Computed values

Formula & Space group & Case & Method & Remark & Result & experiment \\
\hline
lautite (CuAsS) & - & - & DFT (LDA) & - & volume 18.5 Å³ per atom & volume = 19.35 Å³/atom (298 K, diffraction) \\
Co5Pd & R32 & - & DFT-PBEsol & - & magnetic moment 1.45 μB per atom & - \\
Ga4NPAs2 & Amm2, No. 38 & Imm2-ordered, unlike-pair fraction 50% & SCAN & doubtful: it includes the strain energy of another functional's geometry & formation energy -0.23 eV per atom & - \\
Zn2PBr & - & nanosheet & DFT-PBE & doubtful & ionization energy 4.23 eV & - \\
Cd2Pt2MnCr & R3m, No. 160 & - & PET-OMat-S (machine-learned potential) & not the ground state & lowest optical phonon at the zone centre (negative if imaginary) 41.51 cm⁻¹ & - \\
NbCoAs & Pnma & - & DFT-PBE & - & magnetic moment 0.00 μB per atom & - \\
PbFCl-type SrFCl & - & under biaxial strain of +1.2% in the (001) plane & DFT-PBEsol & - & energy relative to the unstrained cell 1.076 meV/atom; mean in-plane stress, positive in tension 0.860 GPa & - \\
PbGeTi2O6 & I4mm, No. 107 & under biaxial strain of -3% in the (001) plane & DFT-PBE & - & volume 13.8 Å³ per atom & - \\
BeFe2V & Fm-3m, No. 225 & keeping the VFe2Al lattice & DFT-PBE & - & calculated band gap 0.00 eV & - \\
Heusler FeCo2Ge & Fm-3m & - & DFT-PBE & - & volume 11.8 Å³ per atom & - \\
MoW2Nb & P4mm, No. 99 & - & DFT-r2SCAN & - & density of states within about 0.2 eV of the Fermi level 0.412 states/eV per atom; mean Fermi velocity 7.844 10⁵ m/s & - \\
W2TiMoSe8 & Pmm2 & +1% biaxial strain in the (010) plane & r2SCAN+D3(BJ) & - & volume 21.1 Å³ per atom & - \\